The (010) facet of Ta<sub>2</sub>WMo<sub>2</sub> [No. 69] (6.8 Å slab) was studied in PBE, where its E<sub>vac</sub> − E<sub>F</sub> equals 4.93 eV.
Within PBE, Bi<sub>Se</sub> in a sheet of WSSe (14.3% Bi doping) (remark: doubtful) is found to have an E<sub>vac</sub> − E<sub>F</sub> of 4.66 eV.
Within PBE+D3(BJ), the (110) facet of zinc-blende boron phosphide (4.8 Å slab) is found to have an E<sub>vac</sub> − E<sub>F</sub> of 5.87 eV.
The (001) facet of Zr<sub>2</sub>N [No. 136] (4.9 Å slab) was studied in r2SCAN, where its E<sub>vac</sub> − E<sub>F</sub> equals 3.36 eV.
Within r2SCAN, the (100) facet of ZrNiGe<sub>2</sub> [No. 31] (7.8 Å slab) is found to have an E<sub>vac</sub> − E<sub>F</sub> of 4.09 eV.
Within PBEsol, the (010) facet of Nb<sub>2</sub>WMo<sub>2</sub> [No. 42] (4.6 Å slab) is found to have an E<sub>vac</sub> − E<sub>F</sub> of 4.21 eV.
As measured, TaS2 (P63/mmc) has a work function of 5.6 eV. A freestanding sheet of 3R-tantalum(IV) sulfide (2-layer stack) was studied in PBE+D3(BJ), where its E<sub>vac</sub> − E<sub>F</sub> equals 5.94 eV.
Within PBE, the (010) facet of PtNiGeSi [No. 11] (7.2 Å slab) is found to have an E<sub>vac</sub> − E<sub>F</sub> of 4.70 eV.